DFT results

Q: What does PBEsol on HSE06 bands + SOC give for MgGeN2 [I-42d] (-2.4% biaxial strain in the (110) plane) (remark: doubtful)?
A: The hole mobility at 300 K averaged over x, y and z is 58.27 cm² V⁻¹ s⁻¹ and the mean in-plane hole mobility at 300 K (plane of strain) is 60.84 cm² V⁻¹ s⁻¹.

Task: estimate the PBEsol on HSE06 bands + SOC result for trigonal BeBaAsH [P3m1, no. 156] (remark: doubtful).
Answer: hole mobility at 300 K averaged over x, y and z 64.10 cm² V⁻¹ s⁻¹ and in-plane (ab) hole mobility at 300 K 83.03 cm² V⁻¹ s⁻¹

Task: estimate the PBEsol on HSE06 bands + SOC result for 2H-WSe2 ([11-20], [0001] shear strain component = +1.8%).
Answer: hole mobility at 300 K averaged over x, y and z 434.4 cm² V⁻¹ s⁻¹
In experiments on unstrained WSe2 (P63/mmc), the hole mobility is 80 cm²/(V s).

Task: estimate the PBEsol on HSE06 bands + SOC result for half-Heusler TiPtGe [F-43m].
Answer: hole mobility at 300 K averaged over x, y and z 86.33 cm² V⁻¹ s⁻¹, μ_p (∥ stress, 300 K) 86.33 cm² V⁻¹ s⁻¹ and average hole mobility perpendicular to the stress at 300 K 86.33 cm² V⁻¹ s⁻¹

Task: estimate the PBEsol on HSE06 bands + SOC result for half-Heusler SnPtTi.
Answer: hole mobility at 300 K averaged over x, y and z 58.97 cm² V⁻¹ s⁻¹

Q: What does PBEsol on HSE06 bands + SOC give for orthorhombic ordered In0.25Ga0.75N [Pmm2, no. 25] (pressure: 4 GPa) (remark: doubtful)?
A: The hole mobility at 300 K averaged over x, y and z is 74.69 cm² V⁻¹ s⁻¹.

Task: estimate the PBEsol on HSE06 bands + SOC result for beta-Li3Sb (+3% (001) biaxial strain) (remark: doubtful: the differences between the cells may be largely numerical noise or rounding).
Answer: hole mobility at 300 K averaged over x, y and z 101.8 cm² V⁻¹ s⁻¹, mean in-plane hole mobility at 300 K (plane of strain) 103.1 cm² V⁻¹ s⁻¹ and μ_h,⊥ (⊥ to strained plane, T = 300 K) 99.15 cm² V⁻¹ s⁻¹

Task: estimate the PBEsol on HSE06 bands + SOC result for RuAsP [Pmn21].
Answer: hole mobility at 300 K averaged over x, y and z 425.4 cm² V⁻¹ s⁻¹, mean in-plane hole mobility at 300 K (plane of strain) 401.6 cm² V⁻¹ s⁻¹ and μ_h,⊥ (⊥ to strained plane, T = 300 K) 473.0 cm² V⁻¹ s⁻¹

Task: estimate the PBEsol on HSE06 bands + SOC result for TiSiC2 [P-4m2] (-0.5% uniaxial strain along [110]).
Answer: hole mobility at 300 K averaged over x, y and z 183.4 cm² V⁻¹ s⁻¹, μ_p (∥ stress, 300 K) 104.8 cm² V⁻¹ s⁻¹ and average hole mobility perpendicular to the stress at 300 K 222.8 cm² V⁻¹ s⁻¹

Task: estimate the PBEsol on HSE06 bands + SOC result for hexagonal MoN2 [P6_3/mmc, no. 194] (ε_[1-100] = +2.4%, uniaxial).
Answer: hole mobility at 300 K averaged over x, y and z 5878 cm² V⁻¹ s⁻¹, μ_p (∥ stress, 300 K) 5608 cm² V⁻¹ s⁻¹ and average hole mobility perpendicular to the stress at 300 K 6013 cm² V⁻¹ s⁻¹

Task: estimate the PBEsol on HSE06 bands + SOC result for chalcopyrite Ga0.5Al0.5P (remark: doubtful).
Answer: hole mobility at 300 K averaged over x, y and z 151.1 cm² V⁻¹ s⁻¹, in-plane (ab) hole mobility at 300 K 150.8 cm² V⁻¹ s⁻¹ and μ_h (∥ c, 300 K) 151.8 cm² V⁻¹ s⁻¹

Q: What does PBEsol on HSE06 bands + SOC give for rhombohedral SiP [R-3m, no. 166] (-2% (0001) biaxial strain) (remark: doubtful)?
A: The hole mobility at 300 K averaged over x, y and z is 256.8 cm² V⁻¹ s⁻¹, the mean in-plane hole mobility at 300 K (plane of strain) is 75.72 cm² V⁻¹ s⁻¹ and the μ_h,⊥ (⊥ to strained plane, T = 300 K) is 618.9 cm² V⁻¹ s⁻¹.

Q: What does PBEsol on HSE06 bands + SOC give for orthorhombic Al2GaBP4 [Pmm2, no. 25] (pressure: 4.5 GPa)?
A: The hole mobility at 300 K averaged over x, y and z is 318.2 cm² V⁻¹ s⁻¹.

Task: estimate the PBEsol on HSE06 bands + SOC result for wurtzite GaP [P63mc] (+0.8% uniaxial strain along [11-20]).
Answer: hole mobility at 300 K averaged over x, y and z 310.9 cm² V⁻¹ s⁻¹, μ_p (∥ stress, 300 K) 196.0 cm² V⁻¹ s⁻¹ and average hole mobility perpendicular to the stress at 300 K 368.4 cm² V⁻¹ s⁻¹
In experiments on unstrained GaP (F-43m), the hole mobility is 135 cm²/(V s) (295 K, Hall mobility).

Task: estimate the PBEsol on HSE06 bands + SOC result for cubic InN [F-43m, no. 216] (ε_[110] = +1%, uniaxial) (remark: doubtful).
Answer: hole mobility at 300 K averaged over x, y and z 111.9 cm² V⁻¹ s⁻¹, μ_p (∥ stress, 300 K) 85.23 cm² V⁻¹ s⁻¹ and average hole mobility perpendicular to the stress at 300 K 125.2 cm² V⁻¹ s⁻¹
In experiments on unstrained InN (wurtzite, P63mc), the hole mobility is 30 cm²/(V s) (300 K).

Task: estimate the PBEsol on HSE06 bands + SOC result for tetragonal ordered Sn0.125Ge0.25Si0.625 [P-42m, no. 111] (ε_[001] = -1%, uniaxial).
Answer: hole mobility at 300 K averaged over x, y and z 6126 cm² V⁻¹ s⁻¹, μ_p (∥ stress, 300 K) 7912 cm² V⁻¹ s⁻¹ and average hole mobility perpendicular to the stress at 300 K 5233 cm² V⁻¹ s⁻¹